r²SCAN predicts that trigonal FeHgSn2 (space group P-3m1) has a volume of 23 Å³/atom. r²SCAN predicts that CaAg2WS4 (space group P-1) has a volume of 21 Å³/atom. r²SCAN predicts that monoclinic Rb2CuVO4 (space group P2_1/c) has a volume of 19 Å³/atom. r2SCAN+rVV10 predicts that trigonal HBO2 (space group P3_2) has a volume of 7 Å³/atom. As measured, HBO2 (P21/c) has a volume of 8.88 Å³/atom (diffraction). r2SCAN+rVV10 gives tetragonal YSn2TaN4 (space group I-42m) a volume of 15 Å³/atom. r2SCAN+rVV10 predicts that K2Pt (space group P63/mmc) has a volume of 29 Å³/atom. r2SCAN+rVV10 predicts that orthorhombic MnRu2Se5 (space group Pca2_1) has a volume of 19 Å³/atom. r2SCAN+rVV10 gives orthorhombic CuAuSe (space group Pnma) a volume of 19 Å³/atom. r²SCAN predicts that orthorhombic Ag2InGe (space group Pmma) has a volume of 20 Å³/atom. r2SCAN+rVV10 predicts that monoclinic Fe2NbSb (space group P2_1/c) has a volume of 16 Å³/atom. r²SCAN predicts that trigonal PdB (space group P-3m1) has a volume of 11 Å³/atom. r2SCAN+rVV10 predicts that monoclinic La2FeRhTe6 (space group P2_1/c) has a volume of 28 Å³/atom. r2SCAN+rVV10 predicts that triclinic ScNbSe4 (space group P-1) (treated as non-magnetic) has a volume of 23 Å³/atom. r²SCAN predicts that triclinic InTiO (space group P1) has a volume of 16 Å³/atom. r²SCAN predicts that U2TiC2 (space group Cmcm) has a volume of 14 Å³/atom. r²SCAN gives Nd4Ru2O9 (space group P-4) a volume of 15 Å³/atom.